Computed values

CaAl3 (space group P63/mmc)
functional: DFT-r2SCAN
cell volume per atom: 21.0 Å3/atom

ThTe (space group Pm-3m)
functional: r2SCAN+rVV10
cell volume per atom: 28.4 Å3/atom
measured: volume = 28.27 Å³/atom (diffraction)

La₄Pt₃Te (space group P6₃/mmc, No. 194)
functional: r2SCAN+rVV10
cell volume per atom: 28.8 Å3/atom

MnPt₆Cu (space group Fm-3m, No. 225)
functional: DFT-r2SCAN
cell volume per atom: 14.7 Å3/atom

SmMnSi (space group P4/nmm, No. 129)
functional: DFT-r2SCAN
cell volume per atom: 20.3 Å3/atom

CsLiZnTe₂ (space group I-4m2, No. 119)
functional: r2SCAN+rVV10
cell volume per atom: 30.7 Å3/atom

ordered Ga₀.₈₇₅Al₀.₁₂₅Sb (space group F-43m, No. 216)
functional: DFT-r2SCAN
cell volume per atom: 28.9 Å3/atom

CaNiGe (space group P4/nmm, No. 129)
functional: revTPSS
cell volume per atom: 18.8 Å3/atom

InRe₄C₁₄O₁₄I₃ (space group C2/c, No. 15)
functional: r2SCAN+rVV10
cell volume per atom: 18.2 Å3/atom
measured: volume = 19.34 Å³/atom (diffraction)

YScS₂ (space group R-3m, No. 166)
functional: r2SCAN+rVV10
cell volume per atom: 19.2 Å3/atom

PbMg40Zn7N32 (space group Imm2)
functional: r2SCANh
cell volume per atom: 12.3 Å3/atom

K₂Se₂ (space group P-62m, No. 189)
functional: r2SCAN+rVV10
cell volume per atom: 33.8 Å3/atom

Cu₂B₂Se₃S (space group C2, No. 5)
functional: DFT-HSE06
cell volume per atom: 16.2 Å3/atom

HfMoO₄ (space group Cmmm, No. 65)
functional: DFT-r2SCAN
cell volume per atom: 12.1 Å3/atom

Ti2S3 (space group C2/m)
functional: r2SCAN+rVV10
cell volume per atom: 17.2 Å3/atom

CrNi₆In (space group P4/mmm, No. 123)
functional: DFT-r2SCAN
cell volume per atom: 11.8 Å3/atom

PbZr₄S₈ (space group R-3m, No. 166)
functional: DFT-r2SCAN
cell volume per atom: 25.1 Å3/atom

Sr₂MgTeO₆ (space group C2/m, No. 12)
functional: DFT-r2SCAN
cell volume per atom: 12.4 Å3/atom

Fe7Al3 (space group C2/m)
functional: DFT-r2SCAN
cell volume per atom: 12.3 Å3/atom

La2Au3In5 (space group Cmc21)
functional: DFT-r2SCAN
cell volume per atom: 24.0 Å3/atom

delafossite AgScO2 (space group R-3m)
functional: DFT-r2SCAN
cell volume per atom: 13.8 Å3/atom

PtTe₅ (space group P2/m, No. 10)
functional: r2SCAN+rVV10
cell volume per atom: 29.1 Å3/atom

MnTaO₄ (space group P2/c, No. 13)
functional: r2SCAN+U
cell volume per atom: 10.9 Å3/atom

Ti₃O₃N₂ (space group Cmcm, No. 63)
functional: r2SCAN+rVV10
cell volume per atom: 11.3 Å3/atom

Ca₁₁Pt₄In₉ (space group Cmmm, No. 65)
functional: DFT-r2SCAN
cell volume per atom: 25.7 Å3/atom

Sr₂PdZn (space group R3m, No. 160)
functional: r2SCAN+rVV10
cell volume per atom: 32.7 Å3/atom

VSe (space group P6₃/mmc, No. 194)
functional: DFT-r2SCAN
cell volume per atom: 18.4 Å3/atom
measured: volume = 16.59 Å³/atom (diffraction)

Pd₂BiPo (space group P-6m2, No. 187)
functional: r2SCAN+rVV10
cell volume per atom: 22.7 Å3/atom

Na2Te2O7 (space group Imma)
functional: r2SCAN+rVV10
cell volume per atom: 12.3 Å3/atom

Zr6NiBi2 (space group P-62m)
functional: DFT-r2SCAN
cell volume per atom: 22.2 Å3/atom

La2HfO5 (space group Pnma)
functional: DFT-r2SCAN
cell volume per atom: 16.4 Å3/atom

Zr₂₆PtP₂₇ (space group Fm-3m, No. 225)
functional: DFT-r2SCAN
cell volume per atom: 18.5 Å3/atom